First-principles data

optB88-vdW predicts that SrMn2NAs [Cmcm, orthorhombic] has a net magnetic moment μ of 0.0 μ_B/atom.
WC predicts that SrMgAg2AlIn [C2/m, monoclinic] (remark: doubtful: it includes the strain energy of another functional's geometry) has a formation energy per atom of -0.3 eV per atom.
r2SCAN predicts that LaIrGa5 [P4/mmm, tetragonal] has a DOS within ~0.2 eV of E_F of 0.291 states/eV per atom.
PET-MAD-S 1.6 (machine-learned potential) predicts that Re3Si4 [I4/mmm, tetragonal] (at 16 GPa) has a frequency of the lowest Γ-point optical mode (negative values denote imaginary frequencies) of 96.23 cm⁻¹.
HSE06 predicts that LaYGeMoO8 [I-4, tetragonal] has a formation energy per atom of -2.7 eV per atom.
HSE06 predicts that cadmium selenide [Fm-3m, cubic] (+2% biaxial strain parallel to (001), zero out-of-plane strain) (remark: doubtful) has a calculated VBM–CBM gap of 0.5 eV. When unstrained CdSe (hexagonal, P63mc) is measured, the band gap is 1.7 eV.
HSE06 predicts that TiFeCoSi [F-43m, cubic] (remark: doubtful) has a largest atomic spin magnetic moment of 0.960 Bohr magnetons.
PBEsol predicts that FePd [I41/amd] (+1% biaxial strain in the (001) plane) has a net magnetic moment μ of 1.6 μ_B/atom. Experimentally, unstrained Fe0.5Pd0.5 (alloy, Fm-3m) has a saturation moment per atom of 1.586 μB.
SG4 gives Mo2S2SeTe [Cm] (-2% biaxial strain in the (100) plane) a calculated VBM–CBM gap of 0.7 eV.
LDA predicts that LaSeO3F [P2_1/m, monoclinic] has a calculated lowest direct bandgap of 3.989 eV.
PBEsol gives Cr3Ga [Fm-3m, cubic] a net magnetic moment μ of 0.7 μ_B/atom.
MACE-MPA-0 (machine-learned potential) gives Mn2HgSeTe2 [Cm, monoclinic] (remark: not the ground state; without LO-TO splitting) a top zone-centre optical mode of 191 cm⁻¹.